DFT results

* hexagonal F₃LiTeTh (P6̄m2, #187): r2SCAN formation energy per atom -3.1 eV atom⁻¹
* KNa3Pb4O6 (R3): r2SCAN formation energy per atom -1.4 eV atom⁻¹
* orthorhombic cesium sodium gallium arsenide Cs₂NaGaAs₂ (Ibam, #72): r2SCAN+rVV10 formation energy per atom -0.7 eV atom⁻¹
* tetragonal calcium actinium copper oxide Ca₂AcCu₃O₆ (P4/mmm, #123): r2SCAN+rVV10 formation energy per atom -2.2 eV atom⁻¹
* rhombohedral Ac₂BiPo (R3̄m, #166): r2SCAN formation energy per atom -1.4 eV atom⁻¹
* post-perovskite CaO₃Ti, non-spin-polarized: r2SCAN formation energy per atom -3.4 eV atom⁻¹; vs lab value: CaO3Ti (Pnma): formation enthalpy -1661 kJ/mol (298 K, Kubaschewski's thermochemical tables)
* orthorhombic Ca₂GeSi (Amm2, #38): r2SCAN formation energy per atom -0.7 eV atom⁻¹
* LiCaPdGe (Pnma): r2SCAN formation energy per atom -0.6 eV atom⁻¹
* trigonal CF₄MgZr₂ (P3̄m1, #164): PBEsol formation energy per atom -2.7 eV atom⁻¹
* hexagonal NaCu₃Pb₅ intermetallic (P6/mmm, #191): r2SCAN formation energy per atom 0.1 eV atom⁻¹
* trigonal CNb₆O₂ (P3̄1m, #162): r2SCAN formation energy per atom -1.1 eV atom⁻¹
* orthorhombic calcium yttrium selenide CaY₂Se₄ (Cmmm, #65): r2SCAN+rVV10 formation energy per atom -2.1 eV atom⁻¹
* orthorhombic actinium technetium silicide AcTc₄Si₂ (Cmmm, #65): r2SCAN formation energy per atom -0.5 eV atom⁻¹
* orthorhombic YCdInSn intermetallic (Pmmm, #47): r2SCAN formation energy per atom -0.5 eV atom⁻¹
* RbNaBeI4 (Pnma): r2SCAN formation energy per atom -1.2 eV atom⁻¹
* monoclinic sodium niobium molybdenum oxide NaNbMoO₆ (Cm, #8): optB86b-vdW formation energy per atom -2.4 eV atom⁻¹
* cubic technetium iridium silicide TcIrSi₂ (Fm3̄m, #225): r2SCAN formation energy per atom -0.6 eV atom⁻¹
* L21 GaIr₂Mn: r2SCAN formation energy per atom -0.5 eV atom⁻¹
* hexagonal O₄SbTl₃ (P6₃, #173): r2SCAN formation energy per atom -1.1 eV atom⁻¹
* tetragonal lutetium iridium beryllium boride LuIr₂BeB (I4mm, #107): r2SCAN formation energy per atom -0.8 eV atom⁻¹
* monoclinic tungsten oxide WO₃ (C2/m, #12): r2SCAN+U formation energy per atom -2.2 eV atom⁻¹; vs lab value: WO3 (P21/c): formation enthalpy -842.9 kJ/mol
* TcRu2RhB6 (P-6m2): r2SCAN formation energy per atom -0.4 eV atom⁻¹
* orthorhombic ScPdGa intermetallic (Pnma, #62): r2SCAN formation energy per atom -0.9 eV atom⁻¹
* Y2Rh3Si (R-3m): r2SCAN formation energy per atom -1.0 eV atom⁻¹
* orthorhombic cesium mercury scandium selenide CsHgScSe₃ (Cmcm, #63): r2SCAN+rVV10 formation energy per atom -1.3 eV atom⁻¹
* hexagonal magnesium rhodium boride MgRh₃B₄ (P6₃/m, #176): r2SCAN formation energy per atom -0.4 eV atom⁻¹
* tetragonal CrISe (P4₂/mmc, #131): r2SCAN+rVV10 formation energy per atom -0.7 eV atom⁻¹
* tetragonal yttrium copper oxide Y₂CuO₂ (I4/mmm, #139): r2SCAN formation energy per atom -2.5 eV atom⁻¹
* trigonal thallium calcium sulfide Tl₂CaS₂ (P3̄m1, #164): r2SCAN+rVV10 formation energy per atom -1.2 eV atom⁻¹
* Mo5Re3 (Im-3m): r2SCAN formation energy per atom 0.0 eV atom⁻¹
* orthorhombic zinc beryllium selenide Zn₂BeSe₃ (Imm2, #44): HSE06 formation energy per atom -0.9 eV atom⁻¹
* triclinic O₆RbTeV (P1, #1): r2SCAN formation energy per atom -1.9 eV atom⁻¹